{"compound": "Al1 N1 (11-20)", "system": "9.3 Å thick", "method": "HSE06@PBE", "calculated band gap [eV]": 4.29, "experiment": "bulk Al1 N1 (wurtzite, P63mc): band gap 6.2 eV (300 K, direct)"}
{"compound": "hexagonal diamond Sn", "space_group": "P63/mmc", "method": "r²SCAN+SOC", "calculated band gap [eV]": 0.00, "experiment": "Sn (phase not stated): band gap 0 eV (a metal, no gap)"}
{"compound": "Cu3TaS2Te2", "space_group": "Cmm2", "method": "DFT-PBE", "calculated band gap [eV]": 1.25}
{"compound": "MoReS4", "space_group": "C2/m", "system": "sheet, 2 layers", "method": "r²SCAN+D3(BJ)-ATM", "calculated band gap [eV]": 0.00}
{"compound": "hexagonal S1 Te2 V2 (11-20)", "space_group": "P-6m2", "system": "5.6 Å thick", "method": "DFT-PBEsol", "calculated band gap [eV]": 0.00}
{"compound": "monoclinic Hf1 S1 Se3 Ti1", "space_group": "Pm", "system": "2D sheet, thickness 1 layer", "method": "r²SCAN+rVV10", "remark": "doubtful: so small a gap may close between the k-points", "calculated band gap [eV]": 0.09}
{"compound": "orthorhombic Ir1 Mn1 Si1", "space_group": "Pnma", "method": "DFT (LDA)", "calculated band gap [eV]": 0.00}
{"compound": "SnBiSbTe4", "space_group": "R3m", "method": "rev-vdW-DF2", "calculated band gap [eV]": 0.23}
{"compound": "orthorhombic Ga5 P4 Sb1 (100)", "space_group": "Imm2", "system": "4.0 Å thick", "method": "DFT-PBE", "calculated band gap [eV]": 1.71}
{"compound": "orthorhombic Cd1 Hg3 Se2 Te2", "space_group": "Cmm2", "method": "r²SCAN0", "calculated band gap [eV]": 0.58}
{"compound": "hexagonal Fe3 Ga1 Ti2", "space_group": "P63/mmc", "method": "DFT-PBE", "remark": "doubtful", "calculated band gap [eV]": 0.00}
{"compound": "orthorhombic Li1 O4 Ti2 (010)", "space_group": "Imm2", "system": "4.0 Å thick", "method": "r²SCAN+D3(BJ)", "calculated band gap [eV]": 0.00}
{"compound": "monoclinic Nb1 O4 Y1", "space_group": "P21", "method": "HSE06@PBE", "calculated band gap [eV]": 4.56, "experiment": "Nb1 O4 Y1 (C2/c): band gap 4.1 eV (powder, absorption edge and luminescence excitation)"}
{"compound": "trigonal Hf2 Se1 Te3", "space_group": "P3m1", "method": "DFT-PBE", "calculated band gap [eV]": 0.00}
{"compound": "tetragonal Al4 Cu1 Ru1 (100)", "space_group": "I422", "system": "11.9 Å thick", "method": "vdW-DF-C09", "calculated band gap [eV]": 0.00}
{"compound": "HfTiSi4", "space_group": "Amm2", "system": "(010) surface, 3.6 Å film", "method": "DFT (LDA)", "calculated band gap [eV]": 0.00}
{"compound": "monoclinic Nb1 P2 Ta1", "space_group": "Pc", "method": "WC", "calculated band gap [eV]": 0.00}
{"compound": "monoclinic Al1 As2 Ga4 In1 P4 (010)", "space_group": "Cm", "system": "17.8 Å thick", "method": "DFT-PBEsol", "calculated band gap [eV]": 0.73}
{"compound": "rhombohedral Cd1 Te2 Zn1 (11-20)", "space_group": "R3m", "system": "9.0 Å thick", "method": "PBE0@PBE", "calculated band gap [eV]": 2.90}
{"compound": "monoclinic Ga1 In3 S4", "space_group": "Cm", "method": "PBE+D3(BJ)", "calculated band gap [eV]": 0.81}
{"compound": "H1 Li4 N1", "system": "(001) slab, roughly 10 Å in thickness, outermost Li sites occupied by Na", "method": "DFT-PBEsol", "calculated band gap [eV]": 0.00}
{"compound": "trigonal Mo2 W1 (10-10)", "space_group": "P-3m1", "system": "7.6 Å thick", "method": "DFT-PBE", "calculated band gap [eV]": 0.00}
{"compound": "rhombohedral Al1 Ga1 La2 Se6", "space_group": "R3", "method": "DFT-r2SCAN", "calculated band gap [eV]": 2.31}
{"compound": "ferroelectric LiNbO3 (11-20)", "system": "5.1 Å thick", "method": "optB86b-vdW", "calculated band gap [eV]": 3.55, "experiment": "bulk LiNbO3 (trigonal, R3c): band gap 4.2 eV (single crystal)"}
{"compound": "hexagonal Lu (11-20)", "space_group": "P63/mmc", "system": "10.5 Å thick", "method": "DFT-PBEsol", "calculated band gap [eV]": 0.00, "experiment": "bulk Lu (P63/mmc): band gap 0 eV (a metal, no gap)"}
{"compound": "hexagonal P1 Ta1 (11-20)", "space_group": "P-6m2", "system": "8.3 Å thick", "method": "DFT-PBEsol", "calculated band gap [eV]": 0.00, "experiment": "bulk P1 Ta1 (I41md): band gap 0 eV (metallic, no gap)"}
{"compound": "AlCl3", "space_group": "C2/m", "system": "sheet, 1 layer", "method": "PBE+D3(BJ)", "calculated band gap [eV]": 5.51}
{"compound": "NbRu2Al", "space_group": "P4/mmm", "system": "(110) surface, 6.6 Å film", "method": "PW91", "calculated band gap [eV]": 0.00}
{"compound": "WTe2", "system": "sheet", "method": "AM05", "calculated band gap [eV]": 0.00}
{"compound": "orthorhombic Ir1 Mo1 O5 (010)", "space_group": "Amm2", "system": "3.9 Å thick", "method": "DFT-PBE", "calculated band gap [eV]": 0.00}
{"compound": "monoclinic HfO2 (001)", "system": "7.9 Å thick", "method": "DFT (LDA)", "calculated band gap [eV]": 3.98, "experiment": "bulk HfO2 (monoclinic, P21/c): band gap 6.0 eV (approximate)"}
{"compound": "Zn2TeS", "space_group": "P-4m2", "method": "GLLB-SC", "calculated band gap [eV]": 1.69, "experiment": "ZnS0.5Te0.5 (alloy): band gap 2.36 eV"}